First-principles data

GeTi3O8 (space group P2/m) by GW (G0W0 from PBE) => calculated smallest direct gap 3.123 eV
CsMgIrCl6 (space group P312) by HSE06 hybrid DFT (remark: doubtful) => mean electron effective mass 4.37 m_e
AlInSb2 (space group R3m, No. 160), +1% biaxial strain in the (0001) plane by HSE06 hybrid DFT => calculated smallest direct gap 0.906 eV
KHgH3 (space group Pm-3m) by vdW-DF3-opt2 => volume 14 Å³/atom
SnPb5Se6 (space group P-3m1, No. 164), +1% biaxial strain in the (11-20) plane by GFN1-xTB (tight binding) => volume 26 Å³/atom
Al4AuNi7 (space group Pm, No. 6) by HSE06 hybrid DFT => density of states within about 0.4 eV of the Fermi level 0.329 states/eV per atom
ZrHfO2Se2 (space group Pmm2, No. 25), at 2.5 GPa by HSE06@PBE => calculated band gap 1.8 eV
Be3Hg2S4Se (space group I-4m2, No. 119) by DFT (PBEsol) => static dielectric constant 14
Ir3Cr (space group P6_3/mmc, No. 194), +2.25% uniaxial strain along [0001] by DFT (PBEsol) => net magnetic moment 0.1 μB/atom
NaRbFrSb (space group P-3m1, No. 164) by TASK (remark: doubtful) => hole mass (harmonic mean over directions) 1.284 m_e
PtCr (space group P4/mmm, No. 123), -3% uniaxial strain along [001], other dimensions held by DFT-LDA => net magnetic moment 0.0 μB/atom
InCs2Br5 (space group P4/mmm, No. 123) by DFT-LDA => shear modulus (Hill average) 7.14 GPa, Young's modulus (Hill average) 18.62 GPa, elastic constant C11 30.47 GPa, elastic constant C12 3.45 GPa, elastic constant C13 7.33 GPa
TiPbC2 (space group P3m1) by rev-vdW-DF2 => volume 17 Å³/atom
Ca4Sr4Ba (space group I4/mmm, No. 139) by TM => density of states within about 0.2 eV of the Fermi level 1.212 states/eV per atom
ZnCaGe2O6 (space group R-3, No. 148) by WC => hole mass (harmonic mean over directions) 2.074 m_e
Mg2N2S (space group C2/m) by PET-OMat-S (machine-learned potential) => shear modulus (Hill average) 54.36 GPa, Young's modulus (Hill average) 134.3 GPa, highest zone-centre vibration of the computed cell 1473 cm⁻¹, Poisson's ratio (Hill average) 0.236, longitudinal speed of sound in a polycrystal 7.681 km/s, transverse speed of sound in a polycrystal 4.518 km/s
Hf2NbMo3 (space group R-3m) by PBEsol+D3(BJ) => density of states within about 0.2 eV of the Fermi level 0.581 states/eV per atom
triclinic Mo2Ag2O7, +2% biaxial strain in the (100) plane by HSE06 hybrid DFT => calculated band gap 3.5 eV; vs measured: unstrained Mo2Ag2O7 (P-1): band gap = 2.63 eV (diffuse reflectance)
AgNi3Al4 (space group P-4m2, No. 115), +1.6% uniaxial strain along [001] by r2SCAN meta-GGA => volume 13 Å³/atom
HfCa2O4 (space group I4/mmm, No. 139), at 15 GPa by r2SCAN meta-GGA => bulk modulus 204 GPa
Li2YScS4 (space group P2/m) by DFT (PBEsol) => mean distance from the S site to its 6 nearest neighbours 2.646 Å
GaIrTiSr (space group F-43m, No. 216) by HSE06 hybrid DFT => calculated smallest direct gap 1.544 eV, hole mass (harmonic mean over directions) 0.465 m_e
HfZrSe2Te2 (space group P2/m, No. 10) by rVV10 => volume 29 Å³/atom
Mg2Ba (space group C2/c, No. 15) by BEEF-vdW => density of states within about 0.4 eV of the Fermi level 0.954 states/eV per atom